DFT results

* tetragonal ZrO2: G0W0+BSE ground-state direct-exciton binding energy 0.370 eV, lowest dipole-allowed exciton energy 5.410 eV, refractive index at λ = 589 nm from the Bethe–Salpeter equation 2.344; vs experimental value: ZrO2 (tetragonal, P42/nmc): refractive index 2.05 (film, visible region, approximate)
* pyrite-type MgO2: DFT-HSE06 theoretical energy band gap 6.30 eV; vs experimental value: MgO2 (Pa-3): optical gap 4.41 eV (nanostructure, UV-Vis absorption)
* ordered Mg0.5Hg0.5S (P3m1, No. 156), uniaxially strained by +1.5% along [1-100]: DFT-PBEsol (remark: without LO-TO splitting) maximum zone-center phonon frequency (no LO-TO splitting) 349 1/cm
* Sr2LaCu (P4mm, No. 99): DFT-r2SCAN heat of formation 0.03 eV atom⁻¹
* Y2AuO2 (I4/mmm, No. 139): OFR2 average volume per atom 17.3 Å3/atom
* InGa7Se6S2 (P3m1, No. 156), uniaxially strained by +1% along [11-20]: r2SCAN+D3(BJ)-ATM average volume per atom 24.7 Å3/atom
* CaZr2TeO8 (Cmmm, No. 65), biaxial ε∥ = -1.5%, (001) plane: SevenNet-l3i5+D3(BJ) (machine-learned potential) elastic strain energy 5.317 meV/atom, mean in-plane stress (negative in compression) -4.385 GPa
* AlB3N3Sb (Cm, No. 8): AM05 theoretical energy band gap 0.00 eV